We ran MS2 on ordered SrZr₀.₅Ti₀.₅O₃ in P4mm and found that its calculated band gap is 2.25 eV.
We ran vdW-DF-cx on GeSiC2 in P-6m2 (+0.5% uniaxial strain along [0001]) and found that its volume per atom is 15.1 Å^3/atom.
We ran rev-vdW-DF2 on LaTiAl₄ in P6/mmm (+1.5% uniaxial deformation along [11-20]) and found that its density of states within about 0.2 eV of the Fermi energy is 0.643 states/eV per atom, its E(ε) − E(0) is 1.769 meV per atom and its uniaxial stress (tension positive) is 1.937 GPa.
When Pb₃Sn₂TiO₉ in Pm is calculated with MACE-MPA-0+D3(BJ) (machine-learned potential) (remark: without LO-TO splitting), the highest phonon wavenumber at q = 0 (without LO–TO splitting) is 715 1/cm.
We ran GFN1-xTB (tight binding) on GaAlP2 in P-4m2 and found that its volume per atom is 21.9 Å^3/atom.
We ran r²SCAN on HfZr₂N₃ in P-3m1 (-0.5% uniaxial deformation along [11-20]) and found that its lattice parameter a is 3.167 angstrom, its unit-cell edge length c is 16.42 angstrom, its mass per unit volume is 9.415 g/cm^3, its average nearest-neighbor distance is 2.272 angstrom, its shortest N–X distance (X in the first shell) is 2.256 angstrom and its longest N–neighbour distance in the first coordination sphere is 2.305 angstrom.
We ran LDA on PdCo₂Si₆ in P-3m1 and found that its volume per atom is 13.3 Å^3/atom.
We ran GGA-PBE on LaCeBr₆ in P-6 (+3% uniaxial deformation along [0001], cell otherwise fixed) (remark: doubtful) and found that its E(ε) − E(0) is 5.093 meV per atom.
We ran GGA-PBE on TaReS₂Se₂ in P-6m2 and found that its density of states within about 0.2 eV of the Fermi energy is 0.766 states/eV per atom.
We ran GGA-PBEsol on AgBS2 in I-42d (remark: doubtful: it includes the strain energy of another functional's geometry) and found that its E_form is -0.28 eV atom⁻¹.
We ran GGA-PBEsol on CsRbAgAsCl₆ in F-43m and found that its E_form is -1.25 eV atom⁻¹.
When ordered Sr₀.₅Ba₀.₅Hf₀.₅Zr₀.₅O₃ in P4/mmm is calculated with MACE-MPA-0 (machine-learned potential), the E_form is -3.44 eV atom⁻¹.
We ran CHGNet 0.3.0 (machine-learned potential) on CoCuAl₃ in I4mm (under biaxial strain of +1% in the (001) plane) and found that its E(ε) − E(0) is 0.568 meV per atom and its average in-plane normal stress (+ tensile, − compressive) is 0.735 GPa.
When Ti2Nb2VN5 in R3m (+1% biaxial strain in the (0001) plane) is calculated with MACE-MPA-0 (machine-learned potential), the E(ε) − E(0) is 1.938 meV per atom and the average in-plane normal stress (+ tensile, − compressive) is 3.050 GPa.
We ran MACE-MPA-0+D3(BJ) (machine-learned potential) on Sb₂Si₃O₉ in P6₃/m and found that its E_form is -2.48 eV atom⁻¹.
When SbB7N8 in Cm is calculated with PBE+D3(BJ), the volume per atom is 11.4 Å^3/atom.
When ordered Hf₀.₅Zr₀.₅WP₂ in Pmm2 (-2.25% biaxial strain in (010), no Poisson relaxation) is calculated with GGA-PBE (remark: doubtful), the density of states within about 0.2 eV of the Fermi energy is 0.131 states/eV per atom.
When WNi in P4/mmm (under biaxial strain of -3.6% in the (001) plane) is calculated with PET-OMat-S (machine-learned potential), the frequency of the lowest Γ-point optical mode (negative values denote imaginary frequencies) is 160.6 1/cm.
Experimentally, Mg2Sn (Fm-3m) has a volume of 25.80 Å³/atom (diffraction). When antifluorite Mg₂Sn in Fm-3m is calculated with MS2, the volume per atom is 25.8 Å^3/atom.
When ordered BaZr₀.₅Ti₀.₅O₃ in P4/mmm (+1% uniaxial deformation along [001]) is calculated with HSE, the calculated smallest direct gap is 3.754 eV.
When a free-standing 2D crystal of Bi₂Se₂Te (biaxial strain ε_∥ = -0.75%) is calculated with PBEsol+D3(BJ), the calculated band gap is 1.26 eV.
We ran rSCAN on B2 NiMn ([001]–[110] shear strain: +1.5%) and found that its net magnetization is 2.39 μB/atom.
We ran WC on a sheet of ZrS2 (+0.75% uniaxial strain along a shortest lattice vector) (remark: without LO-TO splitting) and found that its highest phonon wavenumber at q = 0 (without LO–TO splitting) is 340 1/cm.
When ordered CoGe₀.₅Si₀.₅ in P2₁ ([010]–[001] shear strain: +2.25%) is calculated with LDA, the E(ε) − E(0) is 1.993 meV per atom and the shear component of the stress tensor is 2.601 GPa.
When Al3PAs2 in P3m1 (on the lattice of Ga3PAs2) is calculated with PET-OMAD-S (machine-learned potential), the bulk elastic modulus is 76 GPa.
We ran GGA-PBEsol on InAlN2 in P3m1 (+1% biaxial strain in the (10-10) plane) and found that its E(ε) − E(0) is 2.470 meV per atom and its average in-plane normal stress (+ tensile, − compressive) is 3.090 GPa.
When Cu₂NiBi in Fm-3m is calculated with GGA-PBEsol, the frequency of the lowest Γ-point optical mode (negative values denote imaginary frequencies) is 84.96 1/cm.
We ran SevenNet-0+D3(BJ) (machine-learned potential) on MgZn₂O₃ in P3m1 (P3m1 atomic arrangement with 33% mixed pairs) and found that its volume per atom is 12.1 Å^3/atom.
When SbTiO₃ in R3m is calculated with r²SCAN, the E_form is -2.22 eV atom⁻¹.
When Ir₂GaBi in P-6m2 is calculated with GGA-PBEsol, the volume per atom is 18.7 Å^3/atom.
When CoGe in Pm-3m is calculated with GGA-PBEsol, the net magnetization is 0.34 μB/atom.
When Ti₄MoC₅ in R-3m (+1.5% uniaxial deformation along [0001], cell otherwise fixed) is calculated with GFN1-xTB (tight binding), the E(ε) − E(0) is 2.569 meV per atom and the uniaxial stress (tension positive) is 5.276 GPa.